With DFT-PBE, we obtain for ZrTaNbN3 (space group C2/c) (-0.5% [001] uniaxial strain) a maximum first-shell Nb–neighbour separation r_max of 2.330 angstrom and a mean ε_trans of 0.156 %.
In experiments on Mg6Ni16Si7 (Fm-3m), a = 11.316 Å (powder X-ray diffraction). With DFT-PBE, we obtain for G-phase Mg6Ni16Si7 a unit-cell edge length a of 11.29 angstrom.
With optB86b-vdW, we obtain for ReAsF (space group P-6m2) (at 1 GPa) a cell volume per atom of 14.7 Å³/atom.
With WC, we obtain for beta-MoSi2 (space group P6222) (remark: doubtful: the gap is so narrow that the bands may be crossed or inverted) a calculated minimum direct band gap of 0.531 eV.
As measured, CdTe (F-43m) has a shear modulus of 14.2 GPa, a Young's modulus of 37 GPa (zincblende) and a C44 of 19.94 GPa (zincblende, 298 K). With DFT-PBE, we obtain for zinc-blende CdTe a GH of 12.21 GPa, a Young's modulus (Voigt–Reuss–Hill average) of 33.26 GPa and an elastic stiffness constant C44 of 17.21 GPa.
With MACE-MPA-0 (machine-learned potential), we obtain for Zr2MoN3 (space group Immm) a GH of 80.35 GPa, a Young's modulus (Voigt–Reuss–Hill average) of 217.6 GPa, a Poisson's ratio (Hill) of 0.354, a polycrystalline longitudinal sound velocity of 6.825 km s⁻¹, a S-wave velocity of the polycrystalline material of 3.244 km s⁻¹ and a Debye temperature from elastic constants of 479.8 K.
Calculations on Pb2TiCrO6 (space group P4/mmm) with PET-OMat-S (machine-learned potential) (remark: without LO-TO splitting) yield a highest Γ-point phonon frequency of 590 cm-1.
With mBJ, we obtain for YLuScAlO6 (space group R3) (cell parameters taken from LuInScAlO6) a conduction-band effective mass of 2.61 m_e.